DFT results

Within DFT (LDA), Sb$_4$Se$_4$Br$_3$Cl [Cm] is found to have a calculated energy gap of 0.74 eV.

half-Heusler LuNiSb [F-43m] (at 2 GPa) was studied in hybrid DFT (HSE06), where its calculated minimum direct energy gap equals 1.607 eV.

Within DFT-PBEsol, BaNi$_3$Cu$_2$ [P6/mmm] is found to have an electrical resistivity at 300 K of 22.5 μΩ-cm.

Within r2SCAN+D3(BJ)-ATM, Ba$_2$CdTeO$_6$ [R$\bar{3}$] (+3.6% biaxial strain in the (0001) plane) is found to have a lowest zone-centre optic mode frequency (negative when imaginary) of 92.73 cm^-1, a ⟨ε$_∞$⟩ of 4.202 and a long-wavelength index of refraction (isotropic average) of 2.050.

Within MACE-MPA-0 (machine-learned potential), NbV$_2$Au$_3$ [P4/mmm] is found to have a lowest zone-centre optic mode frequency (negative when imaginary) of 58.33 cm^-1.

Within hybrid DFT (HSE06), BaMoRuAs$_2$ [I$\bar{4}$m2] (remark: doubtful: it includes the strain energy of another functional's geometry) is found to have a ΔE$_f$ of -0.59 eV atom⁻¹.

pyrochlore-type Sc$_2$Si$_2$O$_7$ (at 8 GPa) was studied in MS0, where its calculated energy gap equals 4.67 eV.

Within DFT (LDA), Zr2Te [P63/mmc] (on the lattice of Zr2Se) is found to have a lowest zone-centre optic mode frequency (negative when imaginary) of 74.52 cm^-1.

Within DFT-PBEsol, MoTiSiC$_3$ [P3m1] (remark: doubtful: the cell is unstable against strain in DFT) is found to have an elastic modulus C$_{11}$ of 315.8 GPa, an elastic modulus C$_{12}$ of 161.2 GPa, an elastic modulus C$_{13}$ of 127.6 GPa, an elastic modulus C$_{33}$ of 386.8 GPa and an elastic modulus C$_{44}$ of -19.41 GPa.

NbRu$_2$Fe [I4/mmm] was studied in hybrid DFT (HSE06) (remark: doubtful: the average over energy may be far from the value at the Fermi level itself, and can even change the other way), where its near-Fermi-level density of states (DOS, window half-width ≈ 0.4 eV) equals 0.181 states/eV per atom.

Within EAM (force field), FeCo$_2$Ni$_5$ [P2/m] is found to have a bulk modulus B$_0$ of 171 GPa.

CdPbTeO$_6$ [P312] was studied in LAK, where its calculated minimum direct energy gap equals 1.463 eV.

Ti3Al [I4/mmm] was studied in DFT-PBEsol, where its calculated energy gap equals 0.00 eV. As measured, Ti3Al (P63/mmc) has a band gap of 0 eV (metallic, no gap).

Within hybrid DFT (HSE06), Ta$_2$ZrCN$_2$ [P3m1] is found to have a near-Fermi-level density of states (DOS, window half-width ≈ 0.2 eV) of 0.320 states/eV per atom, a G$_{VRH}$ of 172.5 GPa, an E$_{Hill}$ of 438.6 GPa, an elastic modulus C$_{11}$ of 536.9 GPa, an elastic modulus C$_{12}$ of 181.7 GPa and an elastic modulus C$_{13}$ of 239.5 GPa.

CuS [P6$_3$mc] was studied in TM, where its near-Fermi-level density of states (DOS, window half-width ≈ 0.4 eV) equals 0.794 states/eV per atom.

Within DFT-PBEsol, MgSc2SiO6 [R-3] is found to have a bulk modulus B$_0$ of 151 GPa.

Within PET-MAD-S 1.6 (machine-learned potential), IrZn$_6$ [Fm$\bar{3}$m] is found to have a polycrystalline P-wave velocity of 4.555 km/s, a transverse elastic wave velocity in the polycrystal of 2.452 km/s and a Debye characteristic temperature from elastic data of 331.4 K.

Y$_2$O$_2$Se [P$\bar{3}$m1] (-1% uniaxial strain along [11-20]) was studied in DFT (r2SCAN), where its strain energy equals 0.893 meV atom⁻¹ and its uniaxial stress (tension positive) equals -1.572 GPa.

Within hybrid DFT (HSE06), CsFeF$_6$ [R$\bar{3}$m] (on the lattice of FrFeF6) (remark: without LO-TO splitting) is found to have an ω$_{max}$(Γ) of 684 cm^-1.

NaScBi$_2$O$_6$ [R3] (+1.5% biaxial strain in the (0001) plane) was studied in r2SCAN+D3(BJ), where its calculated minimum direct energy gap equals 1.012 eV.

WTiSi$_2$ [P2$_1$/m] was studied in hybrid DFT (HSE06), where its ΔE$_f$ equals -0.41 eV atom⁻¹.

Ta$_2$W$_4$Mo [R$\bar{3}$m] (+0.8% uniaxial strain along [0001]) was studied in DFT-PBEsol, where its cell volume per atom equals 16.1 A^3/atom.

ZnGaPO [Pca2$_1$] was studied in AM05, where its calculated energy gap equals 1.00 eV.

MgZn$_3$Se$_2$Te$_2$ [P3m1] (-2.4% biaxial strain in the (0001) plane) was studied in DFT-PBEsol, where its strain energy equals 9.526 meV atom⁻¹ and its average in-plane stress (tensile positive) equals -2.510 GPa.

Mg$_4$Bi$_2$AsPO$_{12}$ [Amm2] was studied in HISS+SOC, where its calculated energy gap equals 5.08 eV.

Within DFT-PBEsol, Cd$_2$Si$_2$PSbAs$_2$ [C2] (+1% uniaxial strain along [010]) is found to have a lowest zone-centre optic mode frequency (negative when imaginary) of 44.43 cm^-1.

Within DFT (r2SCAN), NaCu$_2$VSe$_4$ [P$\bar{4}$2m] is found to have a cell volume per atom of 27.5 A^3/atom.

L12 Ni$_3$In (-1.2% uniaxial strain along [001]) was studied in hybrid DFT (HSE06), where its cell volume per atom equals 12.9 A^3/atom.

Within r2SCAN+SOC, SrPd$_2$In [R$\bar{3}$m] is found to have a near-Fermi-level density of states (DOS, window half-width ≈ 0.2 eV) of 0.472 states/eV per atom and a mean Fermi speed of 7.000 10⁵ m/s.

MgGeO$_3$ ilmenite was studied in DFT (LDA), where its calculated energy gap equals 4.15 eV. In experiments on MgGeO3 (Pbca), the optical gap is 5.68 eV (polycrystal, 295 K, diffuse reflectance).

Within DFT (r2SCAN), CaYS2 [P63/mmc] is found to have a ΔE$_f$ of -2.32 eV atom⁻¹.

Within DFT (r2SCAN), Zn3CdSe4 [Amm2] is found to have a calculated energy gap of 1.61 eV. Experiment gives Zn3CdSe4 (alloy, F-43m) a band gap of 2.46 eV (film, 15 K, photoluminescence).